Simulation summary

Q: What does r2SCANh give for monoclinic Be2Ti3O8 (C2/m, monoclinic)?
A: The calculated band gap is 2.89 eV.

Q: What does HSE give for tetragonal Si2OS3 (P-4n2, tetragonal)?
A: The calculated band gap is 3.80 eV.

Q: What does r²SCAN give for rhombohedral sodium hexafluoroaluminate (Na3AlF6) (R-3, rhombohedral)?
A: The calculated band gap is 7.82 eV.

Task: estimate the r2SCANh result for orthorhombic GaSiAs (P212121, orthorhombic).
Answer: calculated band gap 1.09 eV

Task: estimate the r²SCAN result for ScNiGa2 (Cmcm).
Answer: calculated band gap 0.00 eV

Task: estimate the HSE result for cubic Ba6ZrO8 (Fm-3m, cubic).
Answer: calculated band gap 4.00 eV

Task: estimate the HSE result for tetragonal magnesium germanium nitride (MgGeN2) (I-42d, tetragonal).
Answer: calculated band gap 3.96 eV
Measurements on MgGeN2 (Pna21) find a band gap of 4.28 eV (film, optical transmittance).

Task: estimate the HSE result for Y2Sc2Te3Se2S2 (P2/m).
Answer: calculated band gap 0.57 eV

Q: What does HSE give for ZnBe15O16 (P-4m2)?
A: The calculated band gap is 5.53 eV.

Task: estimate the HSE06 with spin-orbit coupling result for GeTe (Cmc21).
Answer: calculated band gap 0.79 eV
Experiment gives GeTe (distorted rock salt, R3m) a band gap of 0.6 eV.

Q: What does G0W0 with spin-orbit coupling give for Cs4BaSr3Sb3AsO12 (R3)?
A: The calculated band gap is 5.64 eV.

Task: estimate the HSE result for rhombohedral HgBe4Te4S (R3m, rhombohedral).
Answer: calculated band gap 1.84 eV

Q: What does r²SCAN give for hexagonal FGT (Fe3GeTe2) (P63/mmc, hexagonal)?
A: The calculated band gap is 0.00 eV.

Task: estimate the G0W0 with spin-orbit coupling result for HgInGaTe4 (P212121).
Answer: calculated band gap 1.12 eV

Task: estimate the G0W0 with spin-orbit coupling result for ZnGa2SiN4 (Pmn21).
Answer: calculated band gap 4.44 eV

Task: estimate the HSE result for Mg7Cd3Se2S8 (P3m1).
Answer: calculated band gap 2.08 eV